Simulation summary

Formula; Symmetry; Case; Method; Remark; Result; expt.
Co2HfGe; Fm-3m; elements: metals; r2SCAN; -; lowest antisite pair formation energy 2.79 eV; -
Zn2GeO4; R-3; (21-31)-oriented surface; r2SCAN; -; surface energy γ 1.0 J/m^2; -
LiBiMg7Sn3O16; P2; -; r2SCAN; -; magnetization M 0.0 Bohr magnetons per atom; -
BaInI2F; P4/nmm; -; optB86b-vdW; -; formation enthalpy -2.0 eV/atom; -
Cr2Ta2S7; P3; -; r2SCAN; -; "density ρ 5.48 g cm⁻³; energy relative to the most stable decomposition products 80 meV per atom; cohesive energy 5.02 eV/atom; density of states at the Fermi energy 0.18 per eV per atom"; -
TiAl2Si; I-4m2; -; r2SCAN; -; bulk modulus 127 GPa; -
CuCd2AlTe4; I-42m; -; r²SCAN+rVV10; -; "modulus of rigidity (G) 18 GPa; Young's modulus 49 GPa"; -
CsScSe2; R3m; -; r2SCAN; -; bulk modulus 42 GPa; -
Zn3Ti2Se3S4; P-3; -; r2SCAN; -; magnetization M 0.0 Bohr magnetons per atom; -
Ni2BeSi; Fm-3m; (211)-oriented surface, no spin; r2SCAN; -; surface energy γ 2.1 J/m^2; -
Ge3MoTe3O2F16; C2; -; r²SCAN+rVV10; -; formation enthalpy -2.3 eV/atom; -
MnRh3Ga4; I4/mmm; -; r2SCAN; -; "modulus of rigidity (G) 50 GPa; Young's modulus 137 GPa"; -
Ga2Te2S; Cc; -; HSE06; -; computed bandgap energy 2.4 eV; -
SrCa2Ru2Al2B; P4/mmm; (001)-oriented surface; r2SCAN; -; surface energy γ 0.4 J/m^2; -
Ir2Ga2Ge; Pbcn; interstitial H; r2SCAN; -; "interstitial hydrogen binding energy -0.75 eV; relaxation volume Ω_rel of an interstitial hydrogen atom 3.6 Å3; change in the cell's net magnetic moment due to a single hydrogen interstitial 0.00 μ_B"; -
Sc2ZrN3; Immm; -; r2SCAN; -; formation enthalpy -2.1 eV/atom; -
CuSi2P3; Imm2; neutral Cu vacancy; r2SCAN; -; vacancy-induced change in total magnetic moment 0.00 μ_B; -
NbRhSn; F-43m; -; r²SCANh; -; volume 19 Å³ per atom; volume 19.21 Å³/atom (diffraction)
La2SnO; P2_1/c; -; r2SCAN; -; bulk modulus 54 GPa; -
Heusler Cu2TiAl; -; -; r2SCAN; -; Fermi velocity (RMS average) 5.53 10⁵ m/s; -
SrCe2O4; Pnma; -; r2SCAN; -; volume 16 Å³ per atom; -
KLaV2O7; Cmcm; no spin; r2SCAN; -; volume 21 Å³ per atom; -
ordered CuGa0.5Al0.5O2; Pbcn; -; HSE06; -; computed bandgap energy 3.0 eV; CuGa0.5Al0.5O2 (alloy, R-3m): band gap 2.84 eV (optical absorption)
CaCuF4; I4/mcm; -; r²SCAN, with faces that a learned potential relaxed and DFT didn't; -; E_form of a 5 nm particle from MLFF-relaxed slabs not re-relaxed in DFT -2.989 eV/atom; -
CsY3Ga2Te4; P2/m; -; HSE06; -; computed bandgap energy 0.0 eV; -
Nb2FeAl3; R-3m; -; r2SCAN; -; formation enthalpy -0.4 eV/atom; -
HgScAlSiO6; C2; (11-1) surface; r2SCAN; may be polar; surface energy γ 1.1 J/m^2; -
Li2CdSiTe3Se; Cm; -; HSE06+D3; -; volume 27 Å³ per atom; -
CsNb6O5(BO3)2; P-3m1; -; r2SCAN; -; volume 15 Å³ per atom; -
CuTiRuO6; Pna2_1; -; r2SCAN; -; magnetization M 0.1 Bohr magnetons per atom; -
Rb3Al11O18; Cm; -; r²SCAN+rVV10; -; volume 12 Å³ per atom; -
Na2B5C2N3; C2221; -; r2SCAN; -; "energy relative to the most stable decomposition products 21 meV per atom; cohesive energy 6.00 eV/atom"; -